[DFT-HSE06] Tl2Al4Te9 (space group P4/m): calculated band gap = 1.5 eV
[DFT-PBE] cubic K2BiIO6 (space group Fm-3m): average volume per atom = 15 Å³ per atom
[GW (G0W0 from r2SCAN)] triclinic NaNO3 (space group P-1), start: r²SCAN: calculated band gap = 7.9 eV
[DFT-HSE06] rhombohedral AgAu3Se2 (space group R-3m): E_form = -0.1 eV per atom
[r2SCAN+rVV10] trigonal CsBiF4 (space group P-3m1): E_form = -2.8 eV per atom
[r2SCAN+rVV10] BaSrTaMoO6 (space group F-43m): average volume per atom = 13 Å³ per atom
[r2SCAN+rVV10] orthorhombic RbSrCaCl5 (space group Fmmm): crystal density = 3.04 g/cm3, energy relative to competing phases = 44 meV atom⁻¹, cohesive energy = 4.16 eV per atom
[DFT-r2SCAN] hexagonal U3Rh2CuZn3H2 (space group P-62m): crystal density = 10.93 g/cm3, cohesive energy = 3.94 eV per atom, D(EF) = 0.727 per eV per atom
[DFT-PBE] orthorhombic TiTaGaC (space group Pnma): magnetic moment = 0.0 Bohr magnetons per atom
[DFT-r2SCAN] tetragonal BaMnCoP2 (space group P4/nmm): E_form = -0.9 eV per atom
[DFT-r2SCAN] orthorhombic LuMnSi2 (space group Cmcm): crystal density = 7.41 g/cm3, energy relative to competing phases = 7 meV atom⁻¹, cohesive energy = 4.81 eV per atom, D(EF) = 0.27 per eV per atom
[DFT-PBEsol] orthorhombic Lu2MnPt2 (space group Immm): average volume per atom = 19 Å³ per atom
[DFT-r2SCAN] tetragonal TiFe2 (space group I4/mmm): average volume per atom = 13 Å³ per atom [measured: TiFe2 (P63/mmc): volume 12.89 Å³/atom (diffraction)]
[r2SCAN+U] NaCoO2 (space group Pna21): calculated minimum direct energy gap = 1.64 eV
[r2SCAN+U] tetragonal LiCrCl2F2 (space group P-421m): degree of spin polarisation of a current flowing in the best direction = 0.0 %, maximal altermagnetic spin-splitting energy = 0.00 eV, average altermagnetic (AM) splitting of opposite-spin bands = 0.000 eV, energy by which the lowest altermagnetic ordering is favored over its best non-AM competitor = -0.7 meV per magnetic atom
[DFT-r2SCAN] orthorhombic Li2Si2O5 (space group I222): average volume per atom = 11 Å³ per atom [measured: Li2Si2O5 (Ccc2): volume 11.23 Å³/atom (293 K, diffraction)]
[PBEsol+U+V (U and V by linear response)] LiMnO2 (space group Cm), element: Mn: largest atomic magnetic moment from PBEsol+U+V = 3.32 Bohr magnetons
[DFT-r2SCAN] monoclinic CoNi3Ge3Sb (space group Pm): average volume per atom = 14 Å³ per atom
[r2SCAN+U] trigonal SrMnIrO6 (space group P312): calculated minimum direct energy gap = 0.85 eV
[r2SCAN+rVV10] Cs3BiO4 (space group I-42m): average volume per atom = 27 Å³ per atom
[optB86b-vdW] orthorhombic SiH3Cl (space group Cmc21): average volume per atom = 16 Å³ per atom
[DFT-r2SCAN] orthorhombic NaClO4: crystal density = 2.57 g/cm3, cohesive energy = 2.94 eV per atom [measured: density 2.52 g/cm³ (orthorhombic), cohesive energy 2.818 eV per atom]
[DFT-r2SCAN] trigonal Mg5N2S2 (space group P-3m1): magnetic moment = 0.0 Bohr magnetons per atom
[RPBE] cubic Co2RhSn (space group F-43m), compare: mixture: RPBE equilibrium volume = 14.59 Å³ per atom, RPBE enthalpy of formation ΔHf at 0 K = 0.010 eV per atom, highest RPBE on-site magnetic moment = 1.75 Bohr magnetons